{"compound": "A-site-ordered perovskite LaCu3Fe4O12", "experiment": "volume = 10.21 Å³/atom (100 K, diffraction)", "method": "DFT (r2SCAN)", "volume per atom [Å^3/atom]": 10}
{"compound": "Bi2Si3O9", "space_group": "P6_3/m, #176", "method": "DFT (r2SCAN)", "K_0 [GPa]": 58}
{"compound": "MnAl5", "space_group": "R-3c", "system": "(11-26) surface", "method": "DFT (r2SCAN)", "surface energy [J/m^2]": 1.1}
{"compound": "alpha-MgCl2", "space_group": "R-3m, #166", "method": "DFT (r2SCAN)", "shear modulus μ [GPa]": 10, "Young's modulus (Y) [GPa]": 26}
{"compound": "AcPt4Hg", "space_group": "F-43m", "system": "(110) surface", "method": "DFT (r2SCAN)", "WF [eV]": 4.2}
{"compound": "Ca3Co2O7", "space_group": "Cmc21", "method": "r²SCAN+U", "enthalpy of formation [eV atom⁻¹]": -2.1}
{"compound": "K2NiH5 (potassium nickel hydride)", "space_group": "P4/mmm, #123", "method": "DFT (r2SCAN)", "volume per atom [Å^3/atom]": 14}
{"compound": "Ta2CoB2", "space_group": "Immm", "system": "(103) surface", "method": "DFT (r2SCAN)", "surface energy [J/m^2]": 3.5}
{"compound": "vacancy-ordered double perovskite Cs2SnI6", "method": "r²SCAN+rVV10", "enthalpy of formation [eV atom⁻¹]": -1.1}
{"compound": "Cu2ZnSiSe2S2", "space_group": "C2, #5", "method": "DFT (r2SCAN)", "enthalpy of formation [eV atom⁻¹]": -0.6}
{"compound": "orthorhombic SrCuO2", "method": "r²SCAN+DMFT at 600 K", "percentage of magnetic-ion-derived states at the poorer edge of the DMFT gap E_g, reported as 0 if E_g is zero or set by a wide band [%]": 51}
{"compound": "ZnAlON", "space_group": "Pca2_1, #29", "method": "DFT (r2SCAN)", "volume per atom [Å^3/atom]": 11}
{"compound": "Bi3MnO7 (bismuth manganese oxide)", "space_group": "Pm, #6", "method": "r²SCAN+U", "remark": "the magnetic order is undecided", "net spin moment [Bohr magnetons per atom]": 0.3}
{"compound": "TiNbAs (titanium niobium arsenide)", "space_group": "Pnma, #62", "method": "DFT (r2SCAN)", "density ρ [g/cm³]": 7.16, "E_hull (compound itself excluded from the hull) [meV/atom]": -12, "cohesive energy [eV atom⁻¹]": 5.47, "electronic density of states at the Fermi level N(E_F) [per eV per atom]": 0.49}
{"compound": "CuV4O11 (copper vanadium oxide)", "space_group": "Cm, #8", "system": "(010) face", "method": "DFT (r2SCAN)", "surface energy [J/m^2]": 0.7}
{"compound": "Fe6Co", "space_group": "R-3m", "system": "(01-12) surface", "method": "DFT (r2SCAN)", "WF [eV]": 3.8}
{"compound": "SiTeS", "space_group": "P21/c", "method": "r²SCAN+rVV10", "K_0 [GPa]": 14}
{"compound": "ZrNbSn intermetallic", "space_group": "I4/mmm, #139", "system": "(001) face", "method": "DFT (r2SCAN)", "surface energy [J/m^2]": 1.3}
{"compound": "Li3MnSbO6", "space_group": "C2, #5", "method": "r²SCAN+U", "enthalpy of formation [eV atom⁻¹]": -2.0}
{"compound": "Pr2Co3OsGe4 (praseodymium cobalt osmium germanide)", "space_group": "P-4m2, #115", "method": "DFT (r2SCAN)", "volume per atom [Å^3/atom]": 17}
{"compound": "K2SiAs2", "space_group": "Ibam, #72", "method": "hybrid DFT (HSE06)", "calculated bandgap energy [eV]": 1.7}
{"compound": "Cs6InAs3 (cesium indium arsenide)", "space_group": "P2_1/m, #11", "method": "r²SCAN+rVV10", "shear modulus μ [GPa]": 10, "Young's modulus (Y) [GPa]": 25}
{"compound": "NaBaBO3", "space_group": "C2/m, #12", "method": "r²SCAN+rVV10", "shear modulus μ [GPa]": 31, "Young's modulus (Y) [GPa]": 82}
{"compound": "Ti3Se4 (titanium selenide)", "space_group": "P6_3/m, #176", "system": "(12-31) face", "method": "DFT (r2SCAN)", "surface energy [J/m^2]": 0.7}
{"compound": "Mn2FeAl3 intermetallic", "space_group": "P4/mmm, #123", "method": "DFT (r2SCAN)", "shear modulus μ [GPa]": 79, "Young's modulus (Y) [GPa]": 195}
{"compound": "Sn5Se6 (tin selenide)", "space_group": "C2/m, #12", "system": "(20-1) face", "method": "r²SCAN+rVV10", "surface energy [J/m^2]": 0.3}
{"compound": "Ti4NbBi4 intermetallic", "space_group": "I4/m, #87", "method": "DFT (PBEsol)", "volume per atom [Å^3/atom]": 22}
{"compound": "LaTe3 (lanthanum telluride)", "space_group": "Cmcm, #63", "system": "(010) face", "method": "r²SCAN+rVV10", "surface energy [J/m^2]": 0.2}
{"compound": "ullmannite-type IrSbSe", "space_group": "P213", "method": "DFT (r2SCAN)", "shear modulus μ [GPa]": 90, "Young's modulus (Y) [GPa]": 223}
{"compound": "MnNi3Ga intermetallic", "space_group": "C2/c, #15", "system": "(110) face", "method": "DFT (r2SCAN)", "surface energy [J/m^2]": 2.0}
{"compound": "ScMoSi", "space_group": "Pnma", "method": "the RPA on formation and cohesion (on r²SCAN's orbitals)", "RPA energy of formation ΔE_f [eV atom⁻¹]": -0.62, "atomisation energy per atom within the random phase approximation (RPA) [eV atom⁻¹]": 5.53}
{"compound": "LiAlGeS4", "space_group": "I-4", "method": "DFT (r2SCAN)", "enthalpy of formation [eV atom⁻¹]": -1.0}